compound	symmetry	case	measured	method	remark	result
PdF2-type CoF$_2$	-	neutral fluorine vacancy (VF), 24-atom supercell, F-rich conditions	-	r²SCAN	not the ground state; doubtful: the run may have ended in a false, metastable or unconverged electronic or spin state	E$_f$ 2.64 eV
K$_2$PdS$_2$(010) slab	Cmc2$_1$	thickness t = 11.5 Å	-	HISS+SOC	-	calculated band-gap energy 1.82 eV
BaMg$_2$AuZn(100) slab	I4mm	thickness t = 9.0 Å	-	MS1	doubtful: it includes the strain energy of another functional's geometry	E$_{surf}$ 0.68 J/m2
Au$_3$Sn$_2$Ge$_2$(110) slab	C2/m	thickness t = 11.3 Å	-	r2SCAN+SOC	-	calculated band-gap energy 0.00 eV
RuRhCr$_2$P$_4$	Pm	-	-	GGA-PBEsol	not the ground state	bulk elastic modulus 191 GPa
Pt$_2$PdAl	P4/mbm	zinc incorporated on the aluminum sublattice (ZnAl), substitution level 1/8	-	r2SCAN+SOC	-	N(E) within ~0.4 eV of E$_F$ 0.519 states/eV per atom
UPS	P4/nmm	-	a = 3.813, c = 7.981 Å (ZrSiS type)	GGA-PBEsol	-	unit cell dimension a 3.713 Å; c 7.756 Å; density 9.351 g/cm^3; mean distance to the closest neighbouring atom 2.672 Å; minimum atomic pair distance r$_{min}$ 2.625 Å
ordered LaGa$_{0.8}$Al$_{0.2}$	P4/mmm	-	-	HSE06	-	N(E) within ~0.4 eV of E$_F$ 0.368 states/eV per atom
Zr$_2$Ru$_3$NiSi$_2$Ge	Amm2	-	-	WC	doubtful: it includes the strain energy of another functional's geometry	ΔE$_f$ -0.64 eV per atom
Sr$_2$YS$_3$(10$\bar{1}$0) slab	P$\bar{3}$m1	thickness t = 10.5 Å	-	SevenNet-0 (machine-learned potential)	-	E$_{surf}$ 0.65 J/m2
AgCdInSe$_3$(010) slab	Cm	thickness t = 6.4 Å	-	PBEsol+D3(BJ)	-	E$_{vac}$ − E$_{VBM}$ 5.45 eV
α-NiMoO$_4$	-	zirconium incorporated on the molybdenum sublattice (ZrMo) (site 2 of 2), substitution level 1/4	undoped NiMoO4 (monoclinic alpha-NiMoO4, C2/m): band gap = 2.35 eV (powder, UV-Vis absorption)	HSE06	-	calculated largest E$_g$ near the Fermi energy 1.894 eV; calculated energy gap between occupied and unoccupied states 1.894 eV; M$_{tot}$ per cell 6 μ_B; largest atomic spin magnetic moment 1.737 μ_B
ZrSnS$_2$Te$_2$	P$\bar{3}$m1	neutral hydrogen in an interstitial position (H$_{i}$), 24 atoms/cell	-	r2SCAN+D3(BJ)	-	largest displacement magnitude among host-lattice atoms 0.318 Å
YbPb(110) slab	P4/mmm	thickness t = 12.5 Å	-	r²SCAN	doubtful	N(E) within ~0.2 eV of E$_F$ 1.919 states/eV per atom
Ta$_2$Pd	Fmmm	niobium incorporated on the tantalum sublattice (NbTa), substitution level 1/18	-	r2SCAN-L	-	N(E) within ~0.4 eV of E$_F$ 0.783 states/eV per atom
Ag$_9$Cu$_3$Sn$_4$	Pm	germanium incorporated on the tin sublattice (GeSn) (site 4 of 4), substitution level 1/8	-	WC	-	N(E) within ~0.4 eV of E$_F$ 0.287 states/eV per atom
SrPd$_2$Ge$_2$(100) slab	I4/mmm	thickness t = 6.6 Å	-	optB88-vdW	-	workfunction 3.78 eV
Y$_4$SnPTe$_2$	P2/m	neutral yttrium-on-tin antisite (YSn), 32 atoms/cell	-	HSE06	-	N(E) within ~0.4 eV of E$_F$ 0.342 states/eV per atom
ordered GeSe$_{0.75}$Te$_{0.25}$	P2$_1$/m	two-dimensional crystal, 2 ML	-	LDA	-	calculated band-gap energy 0.55 eV
FeTi2O5	Cmcm	(001) surface, 15.0 Å film	-	GGA-PBEsol	-	magnetic moment 0.50 Bohr magnetons per atom
WIr$_2$In	P4/mmm	lead incorporated on the indium sublattice (PbIn), substitution level 1/8	-	r2SCAN+SOC	-	substitution energy E$_{sub}$ 1.78 eV
Sn$_8$Si$_7$C	P1	-	-	r²SCAN	-	unit cell dimension a 4.123 Å; b-axis lattice constant 9.357 Å; c 11.03 Å
wurtzite-derived ZnTiN$_2$	-	vanadium incorporated on the titanium sublattice, substitution level 1/8	-	r²SCAN	-	substitution energy E$_{sub}$ 1.77 eV
Zr$_5$AlSb$_3$	P6$_3$/mcm	neutral antimony-on-aluminum antisite (SbAl), 36-atom supercell, referenced to the pure elements	-	LDA	doubtful: it includes the strain energy of another functional's geometry	E$_f$ -0.23 eV
PbSi$_2$	P3m1	-	-	LDA	-	N(E) within ~0.4 eV of E$_F$ 0.137 states/eV per atom
YSc$_4$Al$_2$N$_7$	C2/m	neutral yttrium-on-scandium antisite (YSc) (site 1 of 2), 42 atoms/cell	-	r²SCAN	-	mean outward displacement of first-shell atoms from the defect site 0.080 Å; largest displacement magnitude among host-lattice atoms 0.194 Å
TaVO$_5$(100) slab	P4/n	thickness t = 6.8 Å	-	HSE06	-	CBM depth below vacuum 4.64 eV
WCo$_2$Ni	I4/mmm	-	-	r²SCAN	-	unit cell dimension a 3.613 Å; c 6.992 Å; density 13.11 g/cm^3; mean distance to the closest neighbouring atom 2.514 Å; minimum atomic pair distance r$_{min}$ 2.514 Å
Ti2AlN	P63/mmc	Se substituting for N, 1 in 8	-	r2SCAN+rVV10	-	N(E) within ~0.4 eV of E$_F$ 0.443 states/eV per atom
H2KNiO5P(100) surface	Pmn21	11.0 Å thin film	-	HSE06	-	magnetic moment 0.20 Bohr magnetons per atom
Zr$_6$RuBi$_2$	P31m	sodium incorporated on the zirconium sublattice (NaZr) (14-fold site), substitution level 1/18	-	HSE06	-	N(E) within ~0.4 eV of E$_F$ 0.569 states/eV per atom
CdO	-	(10-10) film, about 13 Å thick, with Te for the outermost O	-	r²SCAN	doubtful	workfunction 4.21 eV